First-principles data

We ran r2SCAN on Sn₉C (tin carbide) (R3m) and found that its lowest zone-center optical phonon frequency (negative if imaginary) is 26.97 cm^-1.

We ran BEEF-vdW on the Ni-Au-Ag compound Ni₂AuAg (Fm-3m) and found that its lowest zone-center optical phonon frequency (negative if imaginary) is 122.8 cm^-1.

We ran PBE0 on 1T-HfSe2 (P-3m1) and found that its calculated electronic band gap is 1.81 eV. In experiments on it, the band gap is 1.13 eV (n-type).

We ran TM on TiHf₄AlC₂ (titanium hafnium aluminum carbide) (P-6m2) and found that its calculated electronic band gap is 0.00 eV.

We ran rVV10 on CdGaAlSeS₂Te (P1) and found that its enthalpy of formation is -0.73 eV per atom.

We ran HSE06 on BaAg₂S₂ (barium silver sulfide) (P-3m1) and found that its lattice parameter a is 4.397 Å, its cell parameter along the c axis is 7.235 Å, its crystallographic density Dx is 5.718 g/cc, its avg. NN distance rNN is 2.769 Å and its average nearest-neighbor distance around Ba (CN = 6) is 3.137 Å. When it is measured, a = 4.386, c = 7.194 Å (diffraction).

When SrNi2Al (R-3m) is calculated with LDA, the cell volume per atom is 18.6 Å^3/atom.

We ran r2SCAN on PdIn (Pm-3m) (+2% biaxial strain in the (111) plane, other dimensions held) and found that its lowest zone-center optical phonon frequency (negative if imaginary) is 117.0 cm^-1.

When InGa4AlN6 (P3m1) is calculated with PET-MAD-S 1.6 (machine-learned potential), the lowest zone-center optical phonon frequency (negative if imaginary) is 64.09 cm^-1, the average lattice thermal conductivity at 300 K is 80.27 W/(m·K), the lattice thermal conductivity perpendicular to the c axis at 300 K is 97.34 W/(m·K), the κL,c(300 K) is 46.13 W/(m·K) and the mean κ_lat of the monoisotopic crystal at T = 300 K is 87.25 W/(m·K).

We ran r2SCAN on CdBe₂S₂Se (Imm2) and found that its static εr is 8.9.

When AcHgO₆I (P312) ((10-10) plane strained biaxially by +2%) is calculated with PET-MAD-S 1.6+D3(BJ) (machine-learned potential), the total energy per atom referenced to zero strain is 4.095 meV per atom and the direction-averaged in-plane stress σip (positive for tension) is 2.079 GPa.

We ran LDA on the Nb-Pd compound NbPd₂ (Immm) (4 GPa) and found that its cell volume per atom is 14.7 Å^3/atom.

We ran HSE12+SOC on CdZn3S4 (P-4m2) (on the lattice of CdZn3Se4) and found that its calculated electronic band gap is 2.59 eV. In the lab, Cd0.25Zn0.75S (alloy, P63mc) shows a band gap of 3.2 eV (film, optical absorption).

When InBN₂ (P-4m2) (4.5 GPa) is calculated with r2SCAN, the cell volume per atom is 9.8 Å^3/atom.

We ran PET-OMAD-S (machine-learned potential) on the Ca-Mg-Pd compound Ca₂MgPd₂ (Immm) ((001) plane strained biaxially by +1.6%) and found that its cell volume per atom is 22.5 Å^3/atom.

We ran LDA on 1T-ZrTe₂ ([1-100] axis strained by +4.5%, remaining dimensions unchanged) and found that its density of states within about 0.2 eV of the Fermi energy is 0.299 states/eV per atom, its average vF is 3.704 10⁵ m/s, its total energy per atom referenced to zero strain is 14.36 meV per atom and its stress along the uniaxial loading direction (positive for tension) is 3.484 GPa.